With SevenNet-0 (machine-learned potential), we obtain for HgPbSTe (space group R3m) an atomic volume of 35 Å^3/atom.
Calculations on C5FeS5 (space group C2/c) with r2SCAN+rVV10 yield an atomic volume of 22 Å^3/atom.
With PBEsol, we obtain for Mn3CoNi4 (space group P4/mmm) (+3% biaxial strain in the (001) plane) an atomic volume of 11 Å^3/atom.
Calculations on Mn4Co2SiGe (space group P-4m2) with PET-OMat-S (machine-learned potential) yield an atomic volume of 11 Å^3/atom.
Calculations on PtNi2Si (space group I-4m2) with PBEsol yield an atomic volume of 12 Å^3/atom.
With r2SCAN, we obtain for HfCuGa2 (space group Cmcm) (at 2 GPa) an atomic volume of 15 Å^3/atom.
With r2SCAN, we obtain for V5CuCo4 (space group P4/mmm) an atomic volume of 12 Å^3/atom.
With r2SCAN, we obtain for Nb2V3Fe (space group R-3m) (-0.8% biaxial strain in the (0001) plane) an atomic volume of 14 Å^3/atom.
Calculations on BaCaTi2O6 (space group Amm2) (+1.5% biaxial strain in the (010) plane) with rigid-ion Morse (force field) (remark: doubtful) yield an atomic volume of 12 Å^3/atom.
Calculations on Mg2SnS4 (space group I-42m) with PBEsol yield an atomic volume of 25 Å^3/atom.
Calculations on C6H18N8O6S2 (space group P-1) (-3.6% biaxial strain in the (001) plane) with rVV10 yield an atomic volume of 9 Å^3/atom. Measurements on unstrained C6H18N8O6S2 (P-1) find a volume of 9.19 Å³/atom (100 K, diffraction).
Calculations on MgZrRuRh (space group P4/nmm) with PET-MAD-S 1.6 (machine-learned potential) yield an atomic volume of 16 Å^3/atom.
Calculations on anti-CdI2-type dititanium monoxide (space group P-3m1) (+0.5% uniaxial strain along [0001]) with GFN1-xTB (tight binding) yield an atomic volume of 13 Å^3/atom.
Calculations on WPO4F (space group C2/c) with PBEsol yield an atomic volume of 13 Å^3/atom.
With PET-OMAD-S (machine-learned potential), we obtain for Al3N2As (space group I-4m2) (+1.5% biaxial strain in the (001) plane) an atomic volume of 14 Å^3/atom.
With r2SCAN, we obtain for Pb3CdSeTe3 (space group Cm) (at 2 GPa) an atomic volume of 31 Å^3/atom.